1. NdAuSn (P6$_{3}$mc): r²SCAN formation energy -0.9 eV/atom
2. Sc$_{6}$As$_{5}$Te (C2/m): r²SCAN mean Bader basin volume (Sc) 11.3 Å³, mean Bader basin volume (As) 30.6 Å³, mean Bader basin volume (Te) 34.7 Å³
3. CsCo$_{2}$Se$_{2}$ (I4/mmm): r²SCAN calculated band gap 0.4 eV
4. Mg$_{4}$PtBi (C2/c): r²SCAN mean Bader basin volume (Mg) 9.2 Å³, mean Bader basin volume (Pt) 43.4 Å³, mean Bader basin volume (Bi) 58.4 Å³
5. triclinic Ca$_{5}$(AsO$_{4}$)$_{3}$F apatite: r²SCAN shifted to the HSE06 gap refractive index at long wavelengths 1.71, electronic permittivity 2.94, refractive index at 589 nm 1.73, birefringence at long wavelengths 0.018, birefringence at 589 nm 0.019, Abbe number 58; vs observed: Ca5(AsO4)3F (svabite, P63/m): refractive index 1.706 (single crystal, at 589 nm, in the basal plane, natural mineral, Harstig, minor P and OH)
6. C13H13N3O4 (Pc): r²SCAN+rVV10 elastic constant (C46) 1.1 GPa
7. Hf$_{2}$Ni$_{2}$Rh$_{4}$C (I4/mmm): r²SCAN nearest neighbours (Ni–C) 1.89 Å, nearest neighbours (Rh–C) 2.03 Å, nearest neighbours (Hf–Rh) 2.75 Å
8. TiRuPtAl (I$\bar{4}$m2): r²SCAN nearest neighbours (Ru–Al) 2.66 Å, nearest neighbours (Ti–Pt) 2.66 Å, nearest neighbours (Ti–Ru) 2.66 Å
9. C$_{11}$H$_{11}$NO$_{4}$ (P2$_{1}$): r²SCAN+rVV10 shifted to the HSE06 gap refractive index at long wavelengths 1.69, electronic permittivity 2.87, refractive index at 589 nm 1.72, birefringence at long wavelengths 0.182, birefringence at 589 nm 0.200, Abbe number 33
10. Y$_{4}$Pd$_{2}$Zn (R$\bar{3}$m): r²SCAN nearest neighbours (Y–Pd) 2.98 Å, nearest neighbours (Y–Zn) 3.05 Å
11. LaAg$_{4}$Zn$_{8}$ (I4/mmm): r²SCAN interband ε2 (3 eV) 8.3, interband ε2 (5 eV) 5.5
12. Sr2Pd2Zn (Immm): r²SCAN states at the Fermi level per eV per atom of its element (Sr 4d) 0.51, states at the Fermi level per eV per atom of its element (Pd 4d) 0.13, states at the Fermi level per eV per atom of its element (Zn 3d) 0.008
13. Tl$_{4}$Mo$_{5}$O$_{17}$ (P$\bar{1}$): r²SCAN volume 16 Å³/atom; vs observed: volume 16.20 Å³/atom (diffraction)
14. TiPdZn (P6$_{3}$/mmc): r²SCAN bulk modulus 149 GPa
15. CaIrZnSi$_{2}$ (I$\bar{4}$m2): r²SCAN reflectance (450 nm) 41 %, reflectance (550 nm) 42 %, reflectance (633 nm) 46 %, reflectance (650 nm) 51 %
16. Pd$_{2}$Ag$_{2}$Ga$_{7}$ (C2/m): r²SCAN absorption of a small sphere in water (400 to 700 nm) 10 μm²/μm³, absorption of a small sphere in water (700 to 1350 nm) 2.8 μm²/μm³